At the DFT (r2SCAN) level, Nd5Pd2O12 (space group C2/m) shows a volume per atom of 14.6 A^3/atom. According to r2SCAN+rVV10, HgSbAs (space group R3m, No. 160) has a current spin polarization P (majority minus minority) of 0.00 %, a vF (rms) of 6.24 10⁵ m/s, a minimum directional plasma frequency of 2.37 eV, a product of bulk resistivity and electron mean free path of 51.0 10⁻¹⁶ Ω m², a ρλ along the best axis of 43.2 10⁻¹⁶ Ω m² and a resistivity scaling figure of merit ρ0 × λ (worst axis) of 56.0 10⁻¹⁶ Ω m². According to r2SCAN, from the Fermi surface, Ni4Zn3Ge (space group I4/mmm, No. 139) has a mean free-carrier plasma frequency ωpl of 6.10 eV. At the Boltzmann equation in r2SCAN+rVV10 level, AgAlSiTe4 (space group I-4, No. 82) shows an off-diagonal share of the lattice thermal conductivity at room temperature from r2SCAN Boltzmann transport of 1.91 %, a κph anisotropy ratio (max/min, 300 K, r2SCAN-BTE) of 1.01, a minimum over directions of the lattice thermal conductivity κl at room temperature from r2SCAN Boltzmann transport of 2.50 W/(m K), a mean relative phonon linewidth at room temperature (BTE, r2SCAN) of 1.32 % and an average lattice thermal conductivity at room temperature (r2SCAN+rVV10) of 2.5 W/(m K). At the DFT (r2SCAN) level, the (21-30) surface of Hf5Sn3C (space group P63/mcm) shows a work function φ of 4.42 eV. According to DFT (r2SCAN), Zr3Ag4 (space group I4/mmm, No. 139) (remark: the magnetic order is undecided) has a net magnetic moment μ of 0.00 μ_B/atom. According to Boltzmann equation in r2SCAN, with Sr's mass set to 40.1, SrCa3O4 (space group Cmmm, No. 65) (temperature: 600, mass of: Sr, mass: 40.1) has a relative coherence contribution to the lattice thermal conductivity at 600 K (BTE, r2SCAN, one element's mass changed) of 11.84 %, a four-phonon scattering fraction for heat-carrying modes at 600 K from the Boltzmann transport equation with r2SCAN and an altered atomic mass for one element of 17.9 %, a Λ50 at 600 K (phonon BTE, r2SCAN, mass of one element changed) of 14.5 nm, a lattice thermal conductivity along the a axis at 600 K from the Boltzmann transport equation in r2SCAN with the atomic mass of one element changed of 5.29 W/(m K), a κL along b at 600 K (r2SCAN, phonon BTE, modified mass for one element) of 5.69 W/(m K) and a c-axis lattice thermal conductivity at 600 K from the Boltzmann transport equation in r2SCAN with the atomic mass of one element altered of 5.76 W/(m K). At the the Bethe-Salpeter equation for an X-ray absorption spectrum (on r2SCAN's bands) level, Sc2MoO6 (space group P4_2/mnm, No. 136) shows a Bethe–Salpeter O 1s photoabsorption cross section at the lowest-energy peak of 1.72 Mb. At the hybrid DFT (HSE06) level, gamma-Ca2GeO4 shows a volume per atom of 14.5 A^3/atom. When it is measured, the volume is 14.46 Å³/atom (295 K, diffraction). At the r2SCAN+rVV10 level, Na3NdBr6 (01-12) (space group R-3, No. 148) shows a surface energy σ of 0.25 J/m2. According to hybrid DFT (HSE06), Mg4ZnSe5 (space group R3m) has a calculated bandgap of 3.05 eV. According to Meep, on r2SCAN with the gap of HSE06, Ba3Fe2O6 (space group I4/mmm, No. 139) has a wire-grid polarisation extinction ratio for 248 nm light of 18.9 dB. According to DFT (r2SCAN), CaScBi (space group P4/nmm) has a density of 5.65 g/cm^3, an energy relative to the most stable decomposition products of 39 meV/atom, a cohesive energy (E_coh) of 3.58 eV atom⁻¹ and an electronic DOS g(EF) of 0.70 per eV per atom. At the strained cells' stresses (r2SCAN) level, AgCuCdSiTe4 (space group I-4, No. 82) shows a longitudinal modulus M passed to AMSET of 75 GPa. At the hybrid DFT (HSE06) level, LuWO4 (space group P2/c, No. 13) shows a calculated min. direct gap of 1.68 eV, a density of 9.91 g/cm^3 and an energy relative to the most stable decomposition products of 85 meV/atom. According to phonons at Γ and the response to a field (r2SCAN), HgBeS2 (space group I-42d, No. 122) has a static dielectric constant used in AMSET of 14.9 and an effective polar optical phonon energy of 24 meV. At the r2SCAN, with independent particles level, BaPdBi (space group Pnma, No. 62) shows a thin-film extinction coefficient (k) at λ = 365 nm of 2.09 and a refractive index n of the film at 365 nm of 2.57. According to DFT (r2SCAN), GdNiAl (11-20) (space group P-62m, No. 189) has a surface energy σ of 1.41 J/m2. According to DFT (r2SCAN), Ho2C2Te (space group C2/m, No. 12) (temperature: 300, grain: 1) (remark: without scattering by electrons; metallic, and in good metals electrons carry most of the heat; the lattice part leaves out scattering by electrons, so may be too high) has a highest principal lattice thermal conductivity (LTC) at room temperature from an r2SCAN phonon BTE calculation of 7.53 W/(m K), an average lattice thermal conductivity κL at room temperature without isotope scattering (Boltzmann transport equation, r2SCAN) of 6.85 W/(m K), an a-axis lattice thermal conductivity at room temperature (r2SCAN, phonon BTE) of 6.01 W/(m K), a lattice thermal conductivity along the b axis at room temperature (BTE, r2SCAN) of 7.53 W/(m K) and a κL along c at room temperature (r2SCAN-BTE) of 6.51 W/(m K). According to DFT (PBEsol), Lu3Sc (space group P6_3/mmc, No. 194) has a bulk modulus of 51 GPa. At the r2SCAN, for the best-conducting or the mean polarisation level, La2GeSi2 (space group Cmcm, No. 63) (remark: above a zero of ε1 at 0.92 eV that is too damped to count) shows a ħω_p of the lowest plasmon (most conductive polarisation or polarisation average) of 14.26 eV. According to DFT (r2SCAN), Ga2TeSe2 (space group I4_1md, No. 109) has a density of 4.84 g/cm^3, an energy relative to the most stable decomposition products of -18 meV/atom and a cohesive energy (E_coh) of 3.22 eV atom⁻¹. According to r2SCAN+rVV10, SrAg4Sb2 (space group R-3m, No. 166) has a density of 7.84 g/cm^3, an energy relative to the most stable decomposition products of 16 meV/atom, a cohesive energy (E_coh) of 3.24 eV atom⁻¹ and an electronic DOS g(EF) of 0.13 per eV per atom. According to DFT (r2SCAN), Hf2Zr3N4 (10-12) (space group P-3m1, No. 164) has a work function φ of 2.84 eV. According to DFT (r2SCAN), Ca3SnN3 (0001) (space group R-3, No. 148) has a surface energy σ of 0.88 J/m2. According to strained cells' stresses (r2SCAN), Sr3Rh(CN)3 (space group P6_3/m, No. 176) has a longitudinal modulus M passed to AMSET of 93 GPa. According to DFT (r2SCAN), Fe7Pt (space group Im-3m) has a volume per atom of 12.4 A^3/atom. At the r2SCAN, from the Fermi surface level, Sr5Rh2 (space group C2/c, No. 15) shows a mean free-carrier plasma frequency ωpl of 2.02 eV. According to vdW-DF3-opt2, Ba2Sn (space group Pnma, No. 62) has a volume per atom of 42.2 A^3/atom. At the anisotropic Eliashberg theory in r2SCAN level, Ga3Se4 (space group Fd-3m, No. 227) shows an anisotropic Eliashberg Tc (r2SCAN, with any spin-orbit correction) of 1.6 K. At the G₀W₀@r2SCAN (with r2SCAN's spin-orbit coupling added) level, Mg3Nb2O8 (space group I4_1/a, No. 88) shows a calculated smallest direct gap from G0W0 with spin-orbit coupling of 5.95 eV and a calculated energy of the minimum direct gap above Eg in G₀W₀ with SO coupling of 0.04 eV. According to DFT (r2SCAN), titanite-type CaAlSiO4F has a bulk modulus of 140 GPa.